Simulation summary

Crystal	Symmetry	Case	Theory	Result	experiment
Al4In3LiCa2	P-4m2	-	r2SCAN	ρ 3.867 g cm⁻³; average nearest-neighbor distance 2.837 Å; a-axis length 4.403 Å; lattice parameter c 11.95 Å; mean distance between the In site and its first-shell neighbors 2.751 Å	-
Ti2LiC	R-3m	-	r2SCAN	ρ 3.106 g cm⁻³; average nearest-neighbor distance 2.341 Å; a-axis length 3.060 Å; lattice parameter c 22.68 Å; average of the 12 shortest interatomic distances from the Li site 3.119 Å	-
Heusler SnCo2Hf	-	-	PBEsol	ρ 11.74 g cm⁻³; average nearest-neighbor distance 2.671 Å; a-axis length 6.169 Å; average of the 8 shortest interatomic distances from the Hf site 2.671 Å	density = 11.56 g/cm³ (AlCu2Mn type, X-ray density), a = 6.227 Å
NiNa2Cl5	I4mm	-	r2SCAN	ρ 2.272 g cm⁻³; average nearest-neighbor distance 2.384 Å; a-axis length 6.943 Å; lattice parameter c 8.550 Å; average of the 10 shortest interatomic distances from the Na site 3.339 Å	-
OsLu2LiO6	P21/c	-	PBEsol	ρ 9.750 g cm⁻³; average nearest-neighbor distance 2.021 Å; a-axis length 5.180 Å; unit-cell parameter b 5.594 Å; lattice parameter c 9.049 Å; angle between the a and c axes of the conventional cell 123.3 °	-
LiCdSeH	R-3m	-	HSE06	ρ 4.326 g cm⁻³; average nearest-neighbor distance 2.226 Å; a-axis length 4.071 Å; lattice parameter c 31.99 Å; mean distance between the Cd site and its first-shell neighbors 1.800 Å	-
Cu2Nb	Fd-3m	-	r2SCAN	ρ 8.904 g cm⁻³; average nearest-neighbor distance 2.579 Å; a-axis length 6.898 Å; average of the 6 shortest interatomic distances from the Cu site 2.439 Å	-
SnSiO4	Pmmm	-	PBEsol	ρ 5.750 g cm⁻³; average nearest-neighbor distance 1.879 Å; a-axis length 2.955 Å; unit-cell parameter b 6.364 Å; lattice parameter c 6.474 Å; average of the 6 shortest interatomic distances from the Sn site 2.002 Å	-
Sn2Ge3S5	Immm	-	r2SCAN	ρ 4.734 g cm⁻³; average nearest-neighbor distance 2.726 Å; a-axis length 3.910 Å; unit-cell parameter b 5.578 Å; lattice parameter c 19.80 Å; average of the 6 shortest interatomic distances from the S site 2.786 Å	-
NiCaO2	P4/mmm	-	HSE06	ρ 4.742 g cm⁻³; average nearest-neighbor distance 2.242 Å; a-axis length 3.195 Å; unit-cell parameter b 3.196 Å; lattice parameter c 4.484 Å; average of the 6 shortest interatomic distances from the Ca site 2.254 Å	-
Ni6Se	R-3m	-	r2SCAN	ρ 9.180 g cm⁻³; average nearest-neighbor distance 2.359 Å; a-axis length 3.973 Å; lattice parameter c 17.12 Å; average of the 14 shortest interatomic distances from the Ni site 2.597 Å	-
Ga6Co5Mn	Cmmm	-	PBEsol	ρ 9.159 g cm⁻³; average nearest-neighbor distance 2.453 Å; a-axis length 4.000 Å; unit-cell parameter b 12.02 Å; lattice parameter c 5.790 Å; average of the 8 shortest interatomic distances from the Ga site 2.471 Å	-
Li2MnZrSe4	P2/m	spins alternating (100) planes	r2SCAN	ρ 4.829 g cm⁻³; average nearest-neighbor distance 2.704 Å	-
Zn6SnS3Se4	Cm	-	PBEsol	ρ 4.272 g cm⁻³; average nearest-neighbor distance 2.351 Å; a-axis length 18.40 Å; unit-cell parameter b 3.853 Å; lattice parameter c 10.35 Å; angle between the a and c axes of the conventional cell 102.0 °	-
Ir2Cr	I4/mmm	-	PBEsol	ρ 18.35 g cm⁻³; average nearest-neighbor distance 2.576 Å; a-axis length 2.669 Å; lattice parameter c 11.09 Å; average of the 12 shortest interatomic distances from the Ir site 2.674 Å	-
CdCuMn2	F-43m	-	PBEsol	ρ 8.368 g cm⁻³; average nearest-neighbor distance 2.641 Å; a-axis length 6.099 Å; average of the 8 shortest interatomic distances from the Cd site 2.641 Å	-
La2GdAg	I4/mmm	-	PBEsol	ρ 7.772 g cm⁻³; average nearest-neighbor distance 3.256 Å; a-axis length 5.207 Å; lattice parameter c 17.11 Å; average of the 4 shortest interatomic distances from the Gd site 3.137 Å	-
SnWHfS6	Cm	-	rev-vdW-DF2	ρ 5.802 g cm⁻³; average nearest-neighbor distance 2.461 Å; a-axis length 13.03 Å; unit-cell parameter b 3.506 Å; lattice parameter c 8.672 Å; angle between the a and c axes of the conventional cell 103.3 °	-
Sn5C4O	R-3m	-	r2SCAN	ρ 7.813 g cm⁻³; average nearest-neighbor distance 2.336 Å; a-axis length 3.412 Å; lattice parameter c 41.59 Å; average of the 6 shortest interatomic distances from the Sn site 2.413 Å	-
Cu4Lu3YC4	Cmmm	-	r2SCAN	ρ 8.428 g cm⁻³; average nearest-neighbor distance 2.059 Å; a-axis length 7.431 Å; unit-cell parameter b 13.07 Å; lattice parameter c 7.433 Å	-
Mo2CaO5	Pmmn	-	r2SCAN	ρ 4.972 g cm⁻³; average nearest-neighbor distance 1.945 Å; a-axis length 3.348 Å; unit-cell parameter b 11.84 Å; lattice parameter c 5.255 Å; mean distance between the Mo site and its first-shell neighbors 1.774 Å	-
Sn3MoTe8	P3m1	-	rev-vdW-DF2	ρ 6.704 g cm⁻³; average nearest-neighbor distance 2.948 Å; a-axis length 4.125 Å; lattice parameter c 24.76 Å; average of the 3 shortest interatomic distances from the Te site 2.952 Å	-
ordered Na0.75Li0.25S	Amm2	-	HSE06	ρ 1.642 g cm⁻³; average nearest-neighbor distance 2.375 Å; a-axis length 4.939 Å; unit-cell parameter b 9.502 Å; lattice parameter c 8.799 Å; mean distance between the S site and its first-shell neighbors 2.115 Å	-
ordered Hf1.5Zr0.5C	Pm	-	r2SCAN	ρ 10.90 g cm⁻³; average nearest-neighbor distance 2.264 Å	-
Ag2ZnSiS2Te2	C2	-	HSE06	ρ 5.118 g cm⁻³; average nearest-neighbor distance 2.393 Å; a-axis length 8.049 Å; unit-cell parameter b 12.49 Å; lattice parameter c 8.116 Å; angle between the a and c axes of the conventional cell 90.49 °	-
GeSnC	P2/c	-	r2SCAN	ρ 5.757 g cm⁻³; average nearest-neighbor distance 2.051 Å; a-axis length 4.799 Å; unit-cell parameter b 4.805 Å; lattice parameter c 10.18 Å; angle between the a and c axes of the conventional cell 91.60 °	-
Ta2La2C3	C2/m	-	r2SCAN	ρ 9.102 g cm⁻³; average nearest-neighbor distance 2.292 Å; a-axis length 12.76 Å; unit-cell parameter b 3.493 Å; lattice parameter c 6.086 Å; angle between the a and c axes of the conventional cell 114.6 °	-
Be4Hg2S3Se3	P3m1	-	HSE06	ρ 5.545 g cm⁻³; average nearest-neighbor distance 2.195 Å; a-axis length 3.755 Å; lattice parameter c 18.89 Å; average of the 4 shortest interatomic distances from the Be site 2.233 Å	-
GaPtSc2	P4/mmm	-	r2SCAN	ρ 8.070 g cm⁻³; average nearest-neighbor distance 2.860 Å; a-axis length 3.358 Å; lattice parameter c 6.472 Å; average of the 8 shortest interatomic distances from the Pt site 2.846 Å	-
RhCuF6	Cm	-	r2SCAN+rVV10	ρ 4.959 g cm⁻³; average nearest-neighbor distance 1.930 Å; a-axis length 9.756 Å; unit-cell parameter b 8.150 Å; lattice parameter c 7.719 Å; angle between the a and c axes of the conventional cell 113.4 °	-
CrFrTe2	R-3m	-	HSE06	ρ 6.552 g cm⁻³; average nearest-neighbor distance 3.066 Å; a-axis length 4.225 Å; lattice parameter c 26.08 Å; average of the 3 shortest interatomic distances from the Te site 2.814 Å	-
Sr2Cr2O5	Pmmm	-	PBEsol	ρ 5.413 g cm⁻³; average nearest-neighbor distance 2.044 Å; a-axis length 3.780 Å; unit-cell parameter b 3.841 Å; lattice parameter c 7.589 Å; mean distance between the Cr site and its first-shell neighbors 1.905 Å	-